First-principles data

compound	space group	case	theory	remark	result	observed
wurtzite cadmium(II) selenide	P63mc	at p = 8 GPa	PBEsol+D3	-	volume per atom 25 Å³ per atom	CdSe (P63mc) at ambient pressure: volume 28.05 Å³/atom (diffraction)
Al6ZnAg3	P-3m1	-	DFT (PBEsol)	-	volume per atom 16 Å³ per atom	-
ordered Ga0.25Al0.75P0.5As0.5	Amm2	at p = 2 GPa	DFT (r2SCAN)	-	volume per atom 21 Å³ per atom	-
delta-Al3Pd2	-	biaxially strained by +1% in the (11-20) plane	SCAN	-	calculated energy gap 0.0 eV	-
monoclinic wolframite-type cupric tungstate	-	-	DFT (PBEsol)	not the ground state	highest spin moment of any atom 0.618 μB	CuWO4 (triclinic cuproscheelite, P-1): ordered moment 0.67 μB (for Cu)
PdSrTe	I41md	-	SOGGA11-X	-	calculated energy gap 2.3 eV	-
CsKPdSi2	P-6m2	-	rev-vdW-DF2	doubtful	hole effective mass (harmonic mean over directions) 0.667 m₀	-
Sn2Pd2AuSb	R-3m	-	rMS-RPBEl	-	volume per atom 22 Å³ per atom	-
ordered Ba0.5Sr1.5CdSb2	Cm	-	DFT (PBEsol)	-	me* 0.13 m₀	-
ordered Hf1.5Ti0.5CN	Cmmm	-	hybrid DFT (HSE06)	-	electronic DOS in a window of about ±0.2 eV centered on the Fermi energy 0.230 states/eV per atom	-
TaW3Ru2	Cmm2	-	DFT (r2SCAN)	-	ρ_calc 16.68 g cm⁻³; average distance from each atom to its closest neighbor 2.661 Å; unit-cell parameter a 3.275 Å; cell parameter along the b axis 4.378 Å; cell parameter along the c axis 12.98 Å; average distance from the Ru site to the atoms in its nearest-neighbour shell 2.794 Å	-
TiSiC2	P-4m2	ε_[110] = -1.5%, uniaxial	DFT (r2SCAN)	-	mean transverse strain ε_trans 0.610 %	-
ordered Mg0.2Cd0.4Zn0.4S	Imm2	biaxially strained by +0.5% in the (001) plane	DFT (PBEsol)	-	volume per atom 22 Å³ per atom	-
PdNi5Hf3Mg3	Cmm2	-	optB88-vdW	doubtful: it includes the strain energy of another functional's geometry	formation energy -0.5 eV atom⁻¹	-
HgTe (mercury(II) telluride)	P3221	biaxially strained by -2% in the (11-20) plane	DFT (r2SCAN)	without LO-TO splitting	ω_max(Γ) 176 cm⁻¹	HgTe (zinc blende, F-43m): highest zone-centre phonon 116 cm⁻¹ (film, 1.5 K, resonant Raman scattering)
ordered Sn0.25Ge0.75	R-3m	-	GFN1-xTB (tight binding)	without LO-TO splitting	ω_max(Γ) 247 cm⁻¹	-